At the DFT (r2SCAN) level, AlRe₅HfLu₂ [C2] shows a net spin moment of 0.00 μB/atom.
According to DFT (PBE), HgCsPO₄ [I-4] has a ρ of 5.18 g/cm3, a decomposition energy ΔEd (compound minus competing phases) of 36 meV/atom and a cohesive energy of the solid of 4.07 eV per atom.
According to DFT (r2SCAN), GaWB [Cmcm] has an enthalpy of formation of -0.14 eV per atom.
According to DFT (PBE), Cr₃LaO₆ [R3] has a volume of 11.1 Å3/atom.
At the DFT (r2SCAN) level, UTa4C5 [P63/mmc] shows a volume of 11.8 Å3/atom.
According to DFT (r2SCAN), RhLaSi₃ [I4mm] has a net spin moment of 0.00 μB/atom.
According to DFT (PBE), Sn₂Ir₂RuTi₂ [R3m] has a net spin moment of 0.00 μB/atom.
According to DFT (r2SCAN), AlCs₃H₄I₂ [C2] has a volume of 32.2 Å3/atom.
At the DFT (r2SCAN) level, K2C2 [Pnma] shows a ρ of 1.78 g/cm3 and a cohesive energy of the solid of 4.08 eV per atom. Experimentally, K2C2 (I41/acd) has a density of 1.62 g/cm³ (X-ray).
At the r2SCAN+rVV10 level, Li2PaSe3 [Immm] shows a ρ of 5.83 g/cm3, a decomposition energy ΔEd (compound minus competing phases) of -17 meV/atom and a cohesive energy of the solid of 4.57 eV per atom.
According to hybrid DFT (HSE06), CsPO2F2 [Imma] has a volume of 20.3 Å3/atom. In experiments on CsPO2F2 (Pnma), the volume is 19.26 Å³/atom (diffraction).
According to r2SCAN+rVV10, Cd₂AgYTe₄ [P3m1] has a net spin moment of 0.00 μB/atom.